| Crystal | Space group | Method | Remark | Result | lab value |
|---|---|---|---|---|---|
| LiMnSe₂ | #141 | r2SCAN | - | largest local moment 3.95 μ_B; spontaneous magnetization 0.61 T; absolute spin polarisation at the Fermi level 100 %; min(E_non-FM) − EFM 24 meV per magnetic atom | - |
| UScC2 | R-3m | r2SCAN | - | largest local moment 0.82 μ_B; spontaneous magnetization 0.00 T; absolute spin polarisation at the Fermi level 0.0 %; min(E_non-FM) − EFM -8 meV per magnetic atom | - |
| Ca₄Yb | #194 | r²SCAN+rVV10 | - | largest local moment 0.07 μ_B; spontaneous magnetization 0.02 T; absolute spin polarisation at the Fermi level 28 %; min(E_non-FM) − EFM 6 meV per magnetic atom | - |
| Ti₂SeS₂ | #12 | r2SCAN | the magnetic order is undecided | largest local moment 0.36 μ_B; spontaneous magnetization 0.00 T; absolute spin polarisation at the Fermi level 0.0 %; min(E_non-FM) − EFM -1.3 meV per magnetic atom | - |
| Rb₂Nb₃Sn₅I | #187 | r2SCAN | - | largest local moment 0.12 μ_B; spontaneous magnetization 0.02 T; absolute spin polarisation at the Fermi level 1 %; min(E_non-FM) − EFM 4.2 meV per magnetic atom | - |
| Fe₃AlH | #221 | r2SCAN | - | largest local moment 2.36 μ_B; spontaneous magnetization 1.68 T; absolute spin polarisation at the Fermi level 21 %; min(E_non-FM) − EFM 115.7 meV per magnetic atom | - |
| Ti6CoPb2 | P-62m | r2SCAN | - | largest local moment 0.87 μ_B; spontaneous magnetization 0.00 T; absolute spin polarisation at the Fermi level 0.0 %; min(E_non-FM) − EFM -32 meV per magnetic atom | - |
| PuCo₃B₂ | #191 | r2SCAN | the magnetic order is undecided | largest local moment 4.55 μ_B; spontaneous magnetization 0.00 T; absolute spin polarisation at the Fermi level 0.0 %; min(E_non-FM) − EFM -2 meV per magnetic atom | - |
| NbTe2Se | P21/m | r²SCAN+rVV10 | the magnetic order is undecided | largest local moment 0.13 μ_B; spontaneous magnetization 0.02 T; absolute spin polarisation at the Fermi level 28 %; min(E_non-FM) − EFM 1 meV per magnetic atom | - |
| CrVO₄ | #65 | r2SCAN | - | largest local moment 2.08 μ_B; spontaneous magnetization 0.61 T; absolute spin polarisation at the Fermi level 100 % | CrVO4 (Cmcm): ordered moment 2.1 μB (for Cr, 4.2 K) |
| MnSbO₄ | #65 | r²SCAN+rVV10 | - | largest local moment 3.27 μ_B; spontaneous magnetization 0.00 T; min(E_non-FM) − EFM -66 meV per magnetic atom | - |
| filled skutterudite LaFe₄Sb₁₂ | - | r2SCAN | - | largest local moment 1.13 μ_B; spontaneous magnetization 0.00 T; absolute spin polarisation at the Fermi level 0.0 %; min(E_non-FM) − EFM -16 meV per magnetic atom | - |
| YFe₂B₂ | #139 | PBEsol | - | largest local moment 0.65 μ_B; spontaneous magnetization 0.00 T; absolute spin polarisation at the Fermi level 0.0 %; min(E_non-FM) − EFM -6 meV per magnetic atom | - |
| Ba₂Rh₃Au | #166 | r²SCAN+rVV10 | - | largest local moment 0.36 μ_B; spontaneous magnetization 0.00 T; absolute spin polarisation at the Fermi level 0.0 %; min(E_non-FM) − EFM -11.5 meV per magnetic atom | - |
| MnNiSbAs | #156 | r2SCAN | - | largest local moment 3.72 μ_B; spontaneous magnetization 0.00 T; absolute spin polarisation at the Fermi level 0.0 %; min(E_non-FM) − EFM -48 meV per magnetic atom | - |
| K₂NiFeO₄ | #82 | r²SCAN+U | - | largest local moment 3.64 μ_B; spontaneous magnetization 0.19 T; min(E_non-FM) − EFM -294 meV per magnetic atom | - |
| BaNiSb | #187 | r2SCAN | the magnetic order is undecided | largest local moment 0.16 μ_B; spontaneous magnetization 0.03 T; absolute spin polarisation at the Fermi level 42 %; min(E_non-FM) − EFM 1 meV per magnetic atom | - |
| Fe₃Al₂Ge₃ | #2 | r2SCAN | - | largest local moment 1.54 μ_B; spontaneous magnetization 0.00 T; absolute spin polarisation at the Fermi level 0.0 %; min(E_non-FM) − EFM -44.3 meV per magnetic atom | - |
| SrMnHgP₂ | #11 | r2SCAN | - | largest local moment 3.93 μ_B; spontaneous magnetization 0.00 T; min(E_non-FM) − EFM -265 meV per magnetic atom | - |
| α-NaMnO2 | C2/m | r²SCAN+U | - | largest local moment 3.32 μ_B; spontaneous magnetization 0.00 T; min(E_non-FM) − EFM -48 meV per magnetic atom | ordered moment 2.92 μB (for Mn) |
| Ba₂CaNiPd | #12 | r2SCAN | - | largest local moment 0.08 μ_B; spontaneous magnetization 0.01 T; absolute spin polarisation at the Fermi level 8 % | - |
| Rh₂FeIn | #123 | r2SCAN | - | largest local moment 3.47 μ_B; spontaneous magnetization 0.00 T; absolute spin polarisation at the Fermi level 0.0 %; min(E_non-FM) − EFM -9 meV per magnetic atom | - |
| TiFeRh₂ | #225 | r2SCAN | - | largest local moment 3.42 μ_B; spontaneous magnetization 0.90 T; absolute spin polarisation at the Fermi level 54 %; min(E_non-FM) − EFM 63 meV per magnetic atom | - |
| V₂HO | #166 | r2SCAN | - | largest local moment 1.03 μ_B; spontaneous magnetization 0.00 T; absolute spin polarisation at the Fermi level 0.0 %; min(E_non-FM) − EFM -22 meV per magnetic atom | - |